Calculated properties

tetragonal Nb5Si3 (#140) | r2SCAN-L | lattice constant a: 6.585 Å | lattice constant c: 11.890 Å [measured: a = 10, c = 5.07 Å (β, W5Si3 type)]
monoclinic Ga2SrO4 (#14) | PBE+D3 | lattice constant a: 8.376 Å | lattice constant b: 9.035 Å | lattice constant c: 10.767 Å | cell angle β: 94.04 degrees
rutile GeO2 | r2SCAN+D4 | volume: 9.2 Å³ per atom [measured: volume 9.20 Å³/atom (diffraction)]
monoclinic Ti2La2O7, structure from r2SCAN relaxation | B3LYP | computed least direct gap: 4.79 eV [measured: band gap 3.8 eV (monoclinic perovskite)]
Cs2ZnGe3Te8 (P212121) | HSE06 | computed band gap: 1.33 eV [measured: band gap 1.07 eV (orthorhombic)]
B1 PbS | r2SCAN+D4 | highest phonon at Γ with LO-TO splitting: 223 cm⁻¹ | LO phonon at Γ: 223 cm⁻¹ [measured: zone-centre LO phonon 212 cm⁻¹ (NaCl type, 300 K)]
orthorhombic Fe7C3 (#62) | HSE06 (remark: it relaxed far from the starting structure) | volume: 10.0 Å³ per atom [measured: volume 9.31 Å³/atom (diffraction)]
rhombohedral B6P (#166) | HSE06 | formation energy: -0.33 eV per atom [measured: formation enthalpy -129.7 kJ/mol (298 K, from white phosphorus; uncertainty up to 25 kcal/mol; assumed Debye temperature used, vapour equilibrium)]
post-perovskite IrCaO3 | revTPSS | lattice constant a: 3.180 Å | lattice constant b: 9.743 Å | lattice constant c: 7.307 Å [measured: a = 3.143, b = 9.857, c = 7.292 Å (on the paper's own axes)]
antifluorite Mg2Ge, structure from r2SCAN relaxation | LC-ωPBE | computed least direct gap: 5.79 eV [measured: smallest direct gap 1.6 eV (fluorite, Γ15 to Γ1 transition, from optical spectra)]
rock-salt LaN (Fm-3m) | rev-vdW-DF2 | longitudinal speed of sound: 5.66 km/s | transverse speed of sound: 3.19 km/s | Debye temperature: 400 K [measured: Debye temperature 300 K (calorimetric)]
full-Heusler SnHfNi2 | LAK | formation energy: -0.33 eV per atom
zircon-type ZrSiO4 | r2SCANh | computed band gap: 6.22 eV [measured: band gap 7.1 eV (estimate from synchrotron-excited luminescence spectra)]
hexagonal Hg3AsS4Br (#186), structure from r2SCAN relaxation | PBE0 | computed band gap: 3.05 eV [measured: band gap 2.43 eV (optical absorption)]
rock-salt TaC (#225) | vdW-DF3-opt2 | isotropic shear modulus: 225 GPa | isotropic Young's modulus: 552 GPa | isotropic Poisson's ratio: 0.227 | elastic constant C11: 759 GPa | elastic constant C12: 125 GPa | elastic constant C13: 125 GPa [measured: shear modulus 221 GPa, Young's modulus 550 GPa, Poisson's ratio 0.24 (experiment of Brown et al. 1966), C11 595 GPa (B1, single crystal, ultrasonics), C12 150 GPa (B1, single crystal, neutron data)]
hexagonal Ga3Sc5 (#193) | rVV10 | formation energy: -0.48 eV per atom [measured: formation enthalpy -0.6156 eV/atom (powder, 298 K, direct synthesis calorimetry)]